Calculated properties

- lithium cobalt tantalum oxide Li$_2$Co$_3$TaO$_8$ (space group R$\bar{3}$m): PBEsol unit-cell parameter a 5.770 Å, unit-cell edge length c 13.87 Å, calculated density 6.225 g/cm³, average nearest-neighbor distance ⟨d$_{NN}$⟩ 1.907 Å, minimum first-shell coordination distance d$_{min}$ of O 1.895 Å, maximum first-shell bond length around oxygen 1.997 Å
- ordered Zr$_{0.5}$Hf$_{0.5}$C (space group P4/mmm), lattice fixed to that of ZrTiC$_2$: PBE bulk modulus B$_0$ 322 GPa
- 3R-MoS$_2$, P = 1 GPa: MACE-MPA-0+D3(BJ) (machine-learned potential) softest optical mode frequency at q = 0 (negative if unstable) 295.8 cm⁻¹
- lanthanum copper chromium oxide La$_2$Cu$_2$Cr$_3$O$_{10}$ (space group I4/mmm): r2SCAN maximum local spin moment 2.710 Bohr magnetons
- Ba2ZrTiS6 (space group P-3m1), -1.2% biaxial strain in the (11-20) plane: PBE0 calculated smallest direct gap 0.733 eV
- Ga3AlO6 (space group Cm): LDA calculated smallest direct gap 2.738 eV; vs measured: Al0.5Ga1.5O3 (alloy, monoclinic beta, C2/m): band gap = 5.15 eV (film, XPS energy loss onset)
- HgZnSeTe (space group P3m1): PET-MAD-S 1.6 (machine-learned potential) (remark: without LO-TO splitting) highest Γ-point phonon frequency 203 cm⁻¹
- sillimanite (Al$_2$SiO$_5$): HSE06@PBE calculated band gap 7.08 eV; vs measured: band gap = 9.1 eV (single crystal, XPS valence edge plus core-level electron energy loss onset)
- intermetallic GdPtAl (space group Pnma): PBE+U volume per atom 20.3 Å3/atom
- Sn4AsF4Cl (space group Cm): rev-vdW-DF2 unit-cell parameter a 9.525 Å, lattice parameter b 7.695 Å, unit-cell edge length c 5.804 Å, calculated density 5.178 g/cm³, average nearest-neighbor distance ⟨d$_{NN}$⟩ 2.333 Å, β angle of the conventional unit cell 94.57 degrees
- lead zirconium titanium oxide Pb$_2$ZrTiO$_6$ (space group Amm2): mBJ hole effective mass (harmonic mean over directions) 0.679 m0
- zirconium niobium molybdenum nitride ZrNbMo$_2$N$_4$ (space group P2/m): PBEsol volume per atom 10.5 Å3/atom
- cuprite Cu$_2$O, -1.5% (001) biaxial strain: rigid-ion Morse (force field) E(ε) − E(0) -0.440 meV per atom, average in-plane normal stress (+ tensile, − compressive) 0.346 GPa
- ordered Cs$_{0.5}$Na$_{0.5}$F (space group R$\bar{3}$m), +1.5% (0001) biaxial strain: PBE static relative permittivity 14.2
- 4H-SiC (space group P63mc), +1% biaxial strain in the (10-10) plane: PBE0@PBE calculated band gap 3.64 eV; vs measured: unstrained SiC (4H polytype, P63mc): band gap = 3.26 eV
- AlB$_3$N$_4$ (space group Imm2), P = 3 GPa: PET-MAD-S 1.6+D3(BJ) (machine-learned potential) (remark: without LO-TO splitting) highest Γ-point phonon frequency 1555 cm⁻¹
- potassium sodium gallium phosphide K$_2$NaGaP$_2$ (space group Ibam), +1.5% strain applied along the [010] axis: revPBE conduction-band effective mass 0.19 m0
- LiHgB12 (space group P6/mmm), on the lattice of LiHgC12: PBE (remark: doubtful) average nearest-neighbor distance ⟨d$_{NN}$⟩ 1.710 Å
- MnCoAl2 (space group P4/mmm): PW91 net magnetic moment μ 0.55 μ_B/atom
- MnNiGeO4 (space group Imma): PBE+U volume per atom 11.2 Å3/atom
- Hf2Ti3N5 (space group C2/m): r2SCAN density of states N(E) averaged over approximately E$_F$ ± 0.2 eV 0.376 states/eV per atom
- lead bismuth telluride PbBi$_2$Te$_4$, 2D sheet: PW91 E$_{vac}$ − E$_{VBM}$ 5.49 eV
- cubic perovskite CsPbCl$_3$: PBE volume per atom 38.3 Å3/atom; vs measured: volume = 35.22 Å³/atom (diffraction)
- GeO$_2$ (space group I4$_1$/amd): rigid-ion Morse (force field) total-energy difference E − E_P6222 -2.53 meV per atom